First-principles data

compound	symmetry	case	experimental value	theory	remark	result
ZnAl₄GeN₆	Cm	neutral point defect V_N (site 3 of 4), calculated in a cell of 36 atoms	-	PBEsol	-	calculated widest gap near the Fermi level 1.853 eV; calculated gap between filled and empty levels 0.185 eV
monoclinic YNbO₄	-	yttrium-site vanadium, 1-in-8 replacement	YNbO4 (C2/c): optical gap = 4.4 eV (at an unstated temperature, from Tauc plots of transmittance, on a single crystal)	HSE06	-	calculated widest gap near the Fermi level 3.524 eV; calculated gap between filled and empty levels 3.524 eV; net spin moment of the cell 2 μB; largest spin moment on one atom 1.705 μB
Mg2InCr3S8	R-3m	P substituting for S (next to 3 Cr and 1 Mg), 1 in 16	-	LDA	not the ground state; doubtful	calculated widest gap near the Fermi level 0.369 eV; calculated gap between filled and empty levels 0.000 eV
Ga2AlSb3	Pmm2	In substituting for Ga (site 2 of 3), 1 in 8	-	HSE06	-	calculated widest gap near the Fermi level 0.977 eV; calculated gap between filled and empty levels 0.977 eV
KNaTiF₆	P312	-	-	LDA	-	calculated widest gap near the Fermi level 5.104 eV; calculated gap between filled and empty levels 5.104 eV
stannite-type Cu₂CdSiTe₄	-	-	-	DD-RSH-CAM	-	calculated widest gap near the Fermi level 1.401 eV; calculated gap between filled and empty levels 1.401 eV
LiPVO₄F	P-1	point defect Ge_P, 1-in-4 replacement	-	HISS	doubtful	calculated widest gap near the Fermi level 3.351 eV
Ga3AlP3As	Pm	Sn substituting for Al, 1 in 4	-	HSE06	-	calculated widest gap near the Fermi level 1.756 eV; calculated gap between filled and empty levels 0.000 eV